First-principles data

DFT-r2SCAN run on LiCu3O4 (Cmmm) finished: theoretical density = 5.57 g/cm³, energy relative to the most stable decomposition products = 82 meV atom⁻¹, E_coh = 4.02 eV/atom
DFT-PBE run on Li8MgGe (P-4m2) finished: net magnetization = 0.00 μ_B/atom
DFT-HSE06 run on Lu₂Bi₂Hf₃S₁₂ (P1, no. 1) finished: computed bandgap = 2.24 eV
r2SCAN+D4 run on HgBr (I4/mmm, no. 139) finished: net magnetization = 0.00 μ_B/atom
HSE06+D3 run on Na₂LiAuO₂ (Ibam, no. 72) finished: volume = 12.5 Å³ per atom
r2SCAN+U run on K₂GdUO₆ (Fm-3m, no. 225) finished: theoretical density = 5.88 g/cm³, energy relative to the most stable decomposition products = 96 meV atom⁻¹, density of states at the Fermi level = 0.43 per eV per atom
DFT-PBE run on Li₃SbO₄ (P2/c, no. 13) finished: volume = 9.8 Å³ per atom; vs experimental value: volume 9.49 Å³/atom (293 K, diffraction)
r2SCAN+rVV10 run on NbReS₂Br₂ (Imm2, no. 44) finished: computed bandgap = 0.19 eV
DFT-r2SCAN run on AlB2-type NbB2 (P6/mmm) finished: theoretical density = 6.86 g/cm³, E_coh = 7.00 eV/atom, density of states at the Fermi level = 0.33 per eV per atom; vs experimental value: density 6.98 g/cm³ (hexagonal), cohesive energy 480.3 kcal/mol (derived from formation enthalpy at 298 K)
DFT-r2SCAN run on MgFe₆P₄ (P-6m2, no. 187) finished: computed bandgap = 0.00 eV
r2SCAN+rVV10 run on NaThPo2 (Fm-3m) finished: volume = 30.7 Å³ per atom
DFT-PBEsol run on TlNO3 (Pnma) finished: E_form = -0.64 eV/atom; vs experimental value: TlNO3 (orthorhombic, Pnma): formation enthalpy -242 kJ/mol, or -0.502 eV/atom (298 K)
r2SCAN+rVV10 run on MgCd₂PI₃ (Pm, no. 6) finished: net magnetization = 0.00 μ_B/atom
DFT-r2SCAN run on BeIn₂S₄ (I-42m, no. 121) finished: E_form = -0.88 eV/atom
DFT-r2SCAN run on Cr4Re2B3 (I4/mcm) finished: theoretical density = 11.10 g/cm³, energy relative to the most stable decomposition products = 32 meV atom⁻¹, E_coh = 5.55 eV/atom, density of states at the Fermi level = 0.69 per eV per atom
the learned potential PET-MAD, at its own relaxed structure and not DFT's run on HfOF₂ (Ima2, no. 46) finished: equilibrium volume V_0 from a machine-learned potential = 16.80 Å³ per atom, MLIP formation energy = -3.925 eV/atom, energy with respect to competing phases using a machine-learning interatomic potential = 65 meV atom⁻¹
r2SCAN+U run on NiMnF₆ (I4/m, no. 87) finished: E_form = -2.44 eV/atom
DFT-HSE06 run on K2Pd3O4 (Fddd) finished: computed minimum direct band gap = 2.99 eV
r2SCAN+rVV10 run on Ca3CTe (Pm-3m) finished: net magnetization = 0.00 μ_B/atom
DFT-r2SCAN run on NaFe₂TiO₆ (C2, no. 5) finished: E_form = -2.03 eV/atom
r2SCAN+rVV10 run on K₂PtF₆ (P-3m1, no. 164) finished: volume = 14.2 Å³ per atom; vs experimental value: volume 14.81 Å³/atom (diffraction)
DFT-r2SCAN run on modderite (CoAs) finished: net magnetization = 0.17 μ_B/atom
r2SCAN+D4 run on ClO (P-1) finished: volume = 20.9 Å³ per atom
DFT-r2SCAN run on Nb₃Mo₃Os₂ (R32, no. 155) finished: net magnetization = 0.00 μ_B/atom
DFT-r2SCAN run on BaVF₄ (Cmc2₁, no. 36) finished: largest atom-resolved magnetic moment = 2.22 μ_B, μ_0M = 0.00 T, ferromagnetic stabilization energy relative to the lowest competing magnetic order = -11 meV per magnetic atom
r2SCAN+rVV10 run on Rb₂TiNbSe₆ (Cm, no. 8) finished: E_form = -1.17 eV/atom
G0W0 with spin-orbit coupling run on hexagonal K₃Bi (P6₃/mmc, no. 194) finished: computed bandgap = 0.36 eV
DFT-HSE06 run on Sb2TeSe2 (P21/m) finished: computed minimum direct band gap = 0.72 eV
DFT-r2SCAN run on La₂YMn₃P₃O₃ (P4/nmm, no. 129) finished: theoretical density = 5.31 g/cm³, energy relative to the most stable decomposition products = 6 meV atom⁻¹, E_coh = 5.58 eV/atom
DFT-r2SCAN run on FeCo₂Ga₅ (P4₂/m, no. 84) finished: largest atom-resolved magnetic moment = 2.93 μ_B, μ_0M = 0.39 T, magnitude of the spin polarization at the Fermi level = 54 %, ferromagnetic stabilization energy relative to the lowest competing magnetic order = 10.6 meV per magnetic atom
r2SCAN+D3 run on SrGa₂Se₄ (Cccm, no. 66) finished: net magnetization = 0.00 μ_B/atom
r2SCAN+rVV10 run on Cs₂AgAuF₆ (I4/mmm, no. 139) finished: E_form = -2.05 eV/atom